Nb4Pt (space group R-3m) by r²SCAN (remark: without LO-TO splitting) → highest phonon wavenumber at q = 0 (without LO–TO splitting) 229 1/cm
Sc3In3AlN7 (space group R3m) by r²SCAN → total (electronic + ionic) dielectric constant 40
copper indium tin telluride CuInSnTe4 (space group #82) by MACE-MPA-0 (machine-learned potential) → elastic constant C44 18.89 GPa, Poisson's ratio from the Hill-averaged bulk and shear moduli 0.271, aggregate compressional wave velocity V_P 2.741 km/s, transverse acoustic velocity v_T in polycrystalline form 1.536 km/s, θ_D from elastic constants 157.2 K
Si3C (space group #166) by HSEsol → density of states within about 0.2 eV of the Fermi energy 0.105 states/eV per atom
intermetallic ZrHfRu (space group #107) by GGA-PBEsol → elastic constant C13 104.2 GPa, elastic constant C33 223.5 GPa, elastic constant C44 71.33 GPa, isotropically averaged Drude plasma energy 4.560 eV, ab-plane unscreened plasma frequency 5.110 eV, intraband plasma frequency ω_p (E ∥ c) 3.189 eV
intermetallic LuTi2Al4 (space group #139) by r²SCAN → density of states within about 0.4 eV of the Fermi energy 0.829 states/eV per atom, maximum zone-centre phonon frequency ω_max of the modelled cell 382.9 1/cm
calcium yttrium titanium oxide CaY2TiO6 (space group #146) by evGW@r2SCAN → calculated VBM–CBM gap 7.1 eV
GaAlBAs3 (space group P3m1), +3% biaxial strain in the (0001) plane by r²SCAN → a 3.922 Å, length of lattice vector c 9.355 Å, density ρ 4.427 g/cm³, nearest-neighbor distance averaged over all atoms 2.298 Å, shortest As nearest-neighbour distance 2.078 Å, first-shell As bond distance (max.) 2.445 Å
MgAl2O4 spinel (space group Fd-3m), +2% uniaxial strain along [110], other dimensions held by r²SCAN → ΔE vs. the undeformed cell 4.286 meV/atom, uniaxial stress (+ tensile, − compressive) 7.157 GPa
NaAgCaSnS4 (space group #82) by HSE → calculated VBM–CBM gap 2.7 eV
zirconium titanium gold nitride Zr2TiAuN (space group #123) by MACE-MPA-0 (machine-learned potential) → lowest zone-center optical phonon frequency (negative if imaginary) 74.79 1/cm
CsI3 (space group R-3m) by r²SCAN → lowest zone-center optical phonon frequency (negative if imaginary) 37.72 1/cm, mean electronic dielectric constant ε_∞ 4.054, orientationally averaged refractive index in the long-wavelength limit 2.014, signed birefringence (n_ε − n_ω) 0.773
PbSe2 (space group I4/mcm), at 1 GPa by SOGGA → atomic volume 25 A^3/atom
Cr7Ge (space group Pm-3) by r²SCAN → lowest zone-center optical phonon frequency (negative if imaginary) 163.2 1/cm
monoclinic copper germanium sulfide, uniaxial strain ε = +1.6% along [001] by PET-MAD-S 1.6 (machine-learned potential) → atomic volume 18 A^3/atom
Mg3SSeTe (space group #8) by SevenNet-0 (machine-learned potential) → Voigt–Reuss–Hill shear modulus 16.30 GPa, Young's modulus E in the Hill approximation 43.34 GPa, Poisson's ratio from the Hill-averaged bulk and shear moduli 0.330, aggregate compressional wave velocity V_P 4.536 km/s, transverse acoustic velocity v_T in polycrystalline form 2.287 km/s, θ_D from elastic constants 252.4 K
Ag2CdSnS4 (space group Pm), +3% uniaxial strain along [100] by PET-OMat-S (machine-learned potential) (remark: without LO-TO splitting) → highest phonon wavenumber at q = 0 (without LO–TO splitting) 321 1/cm
TlInCl3 (space group R3) by SevenNet-0 (machine-learned potential) → formation energy per atom -1.1 eV/atom
magnesium boron nitride (space group #176), under 6 GPa by r²SCAN → atomic volume 10 A^3/atom [observed: Mg3BN3 (P63/mmc) at ambient pressure: volume = 12.46 Å³/atom (diffraction)]
barium hafnium vanadium oxide BaHfV2O8 (space group #164), +1% (10-10) biaxial strain by DFT-LDA → ΔE vs. the undeformed cell 1.057 meV/atom, mean in-plane stress (negative in compression) 1.039 GPa
TaRhPb (space group F-43m), on the lattice of TaRhSn by DFT-LDA → calculated VBM–CBM gap 1.1 eV
intermetallic AgAu2Al (space group #8) by GGA-PBEsol (remark: doubtful: it relaxed to a cell whose proportions differ from the given one's by over 8%) → atomic volume 16 A^3/atom
Cd2Be3S3Se2 (space group #160) by HSE → calculated minimum vertical band gap 2.038 eV
scandium gallium zinc oxide ScGaZnO4 (space group #160), +1.5% equibiaxial strain in (0001), other strain components zero by GGA-PBEsol (remark: without LO-TO splitting) → highest phonon wavenumber at q = 0 (without LO–TO splitting) 627 1/cm